Simulation summary

In$_2$AlP$_2$Sb (P3m1), neutral missing indium atom (site 1 of 4), 36-atom host supercell by DFT (PBE) (remark: doubtful: the moment doesn't fit the electron count, so bands are partly filled on this k-mesh) → net spin magnetization integrated over the cell 0.520 μB, largest local magnetic moment (spin contribution) 0.253 μB
akimotoite (MgSiO3) (R-3), (11-20) surface, 4.7 Å film by DFT (r2SCAN) → VBM depth below vacuum 6.9 eV
hafnium molybdenum silicide (HfMoSi) (Pnma), (0 1 0) facet, 6.9 Å thick film by DFT (PBEsol) → density of states N(E) averaged over approximately E$_F$ ± 0.2 eV 0.587 states/eV per atom
Ga$_3$AlP$_3$As (R3m), neutral missing phosphorus atom (site 2 of 3), 32-atom host supercell by DFT (PBEsol) → calculated HOMO-LUMO energy gap ΔE$_{HL}$ 0.000 eV
wurtzite BN(11$\bar{2}$0) slab, 10.2 Å thick film by DFT (PBEsol) → γ$_{surf}$ 2.6 J/m²
K$_4$Ag$_2$SbAs (Amm2) by SevenNet-l3i5 (machine-learned potential) → E$_{form}$ -0.4 eV atom⁻¹
ordered GaTe$_{0.5}$Se$_{0.5}$ (Cm), isolated sheet, 1-layer by HSE06@PBE → calculated VBM–CBM gap 2.1 eV; vs experiment: GaTe0.5Se0.5 (alloy, monoclinic, C2/m): band gap 1.8 eV (nanostructure, photoluminescence)
ZrHf3O8 (Cmmm), (010) surface, 10.4 Å film by MACE-MPA-0 (machine-learned potential) → γ$_{surf}$ 1.0 J/m²
zirconium molybdenum oxide (ZrMo$_2$O$_8$) (P$\bar{3}$m1), isolated sheet, 1-layer by HSE06@PBE → E$_{vac}$ − E$_{CBM}$ 4.9 eV
MgCdZnCuO$_4$ (Pm) by DFT (PBE) (remark: doubtful: it includes the strain energy of another functional's geometry) → E$_{form}$ -1.4 eV atom⁻¹
In$_3$PSb$_2$ (P3m1) by PET-MAD-S 1.6 (machine-learned potential) → B$_0$ 48 GPa
Nb2SSe2Te, 2D form by DFT (PBEsol) → average nearest-neighbor distance 2.535 Å, height difference Δz between the highest and lowest atoms 3.919 Å, a-axis length 6.844 Å, length of lattice vector b 6.850 Å, average distance between Se and its 3 nearest neighbours 2.592 Å, average distance between Te and its 3 nearest neighbours 2.800 Å
copper zirconium antimonide (CuZr$_2$Sb$_3$) (P$\bar{4}$m2), neutral missing antimony atom (5-fold site), pure-element reservoirs, 24-atom supercell by DFT (PBEsol) → formation energy 3.0 eV
orthorhombic Sr$_2$Si(0 1 0) slab (Pnma), 10.3 Å thick film by PBE+D3(BJ) → γ$_{surf}$ 0.9 J/m²
mercury sulfide (HgS) (P6$_3$mc), (10$\bar{1}$0) facet, 10.8 Å thick film by DFT-LDA (remark: doubtful: it includes the strain energy of another functional's geometry) → γ$_{surf}$ 0.5 J/m²
epsilon-InSe (P$\bar{6}$m2), isolated sheet, 3L by PBE+D3(BJ) → calculated VBM–CBM gap 0.8 eV; vs experiment: InSe (P-6m2): optical gap 2.84 eV (film, 1 layer, 300 K, photoluminescence)
InGaAsSb(11$\bar{2}$0) slab (R3m), 4.4 Å thick film by DFT (PBE) → average nearest-neighbor distance 2.549 Å, slab thickness d between the centres of the outermost atoms 2.840 Å, shortest nearest-neighbor distance 2.463 Å
rock-salt ScN (Fm-3m), neutral Li interstitial, 32-atom cell, N-rich by PET-MAD-S 1.6 (machine-learned potential) → formation energy 2.5 eV
intermetallic Li$_3$Cd(1 1 0) slab (Fm$\bar{3}$m), 9.3 Å thick film by DFT (PBEsol) → electron work function 3.3 eV
rubidium aluminum fluoride (RbAlF$_4$) (P4/mbm) by DFT (PBE) → calculated VBM–CBM gap 7.3 eV
Zn2GeO4 (I-42d), (110) surface, 12.6 Å film by DFT (PBE) → E$_{vac}$ − E$_{CBM}$ 5.4 eV
PtSSe (P$\bar{3}$m1), platinum-site vanadium, 1-in-8 replacement by DFT (PBE) → density of states N(E) averaged over approximately E$_F$ ± 0.4 eV 0.264 states/eV per atom, spin polarization around the Fermi energy 33.07 %, net spin magnetization integrated over the cell 1.564 μB, largest local magnetic moment (spin contribution) 1.485 μB
barium silicide (BaSi$_2$) (P6/mmm), (11$\bar{2}$0) facet, 4.1 Å thick film by DFT (PBEsol) → γ$_{surf}$ 0.7 J/m²
magnesium cadmium zinc oxide (Mg$_2$CdZnO$_4$) (P3m1) by DFT-LDA (remark: doubtful) → ⟨ε$_∞$⟩ 4.202
ordered TaAs$_{1.5}$P$_{0.5}$(0 1 0) slab (Cm), 6.7 Å thick film by revPBE → electron work function 4.4 eV
Cu$_4$Zn$_2$HfTiSe$_8$ (C2) by DFT (PBE) → E$_{mix}$ (ref. Cu$_2$ZnHfSe$_4$ and Cu$_2$ZnTiSe$_4$, both I$\bar{4}$) 0.316 meV per atom
InAl$_2$P$_2$As(11$\bar{2}$0) slab (P3m1), 6.0 Å thick film by DFT-LDA (remark: doubtful: it includes the strain energy of another functional's geometry) → γ$_{surf}$ 1.0 J/m²
Ge$_6$S$_3$Se$_2$Te (P3m1), neutral antisite tellurium on the selenium sublattice (site 1 of 2), pure-element reservoirs, 36-atom supercell by DFT (PBEsol) → formation energy 0.5 eV
tetragonal CsO$_2$(1 0 0) slab (I4/mmm), 6.7 Å thick film by DFT (PBE) → γ$_{surf}$ 0.2 J/m²
Cd2Hg3SeTe4 (Imm2), (100) surface, 6.8 Å film by DFT (PBE) → VBM depth below vacuum 5.1 eV
rhombohedral LaAlO$_3$ (R$\bar{3}$c), lanthanum-site zirconium, 1-in-8 replacement by DFT (PBEsol) → ΔE$_{sub}$ 3.3 eV
intermetallic PtAl(1 1 0) slab (P4/mmm), 11.4 Å thick film by DFT (PBEsol) → electron work function 4.9 eV